First-principles data

ordered Mg0.5Cd0.5Cl2 [C2/m, no. 12], 2D sheet, 1L by DFT-HSE06 => calculated smallest direct gap 5.729 eV
CdSiBi2 [I-42d, no. 122], (110)-oriented surface, film 11.5 angstroms in thickness by DFT-PBEsol (remark: doubtful: the gap is so narrow that the bands may be crossed or inverted) => calculated smallest direct gap 0.339 eV
α-cesium bifluoride by DFT-PBEsol => calculated smallest direct gap 6.577 eV
alpha-LiFeO2-type lithium indium oxide, (110)-oriented surface, film 6.1 angstroms in thickness by rVV10 => calculated smallest direct gap 1.563 eV
antifluorite potassium hexabromoplatinate(IV), (111)-oriented surface, film 17.3 angstroms in thickness by DFT (LDA) => calculated smallest direct gap 0.946 eV
rocksalt lithium chloride, (001)-oriented surface, film 10.3 angstroms in thickness by PBE+D3 => calculated smallest direct gap 6.416 eV [measured: bulk LiCl (Fm-3m): optical gap 8.6 eV (lowest absorption peak)]
ordered Ba0.5Ca0.5F2 [R-3m, no. 166], (11-20)-oriented surface, film 8.4 angstroms in thickness by DFT-PBE => calculated smallest direct gap 5.519 eV
ordered In0.25Ga0.75P [P3m1, no. 156], (11-20)-oriented surface, film 4.0 angstroms in thickness by HSE06@PBE => calculated smallest direct gap 2.744 eV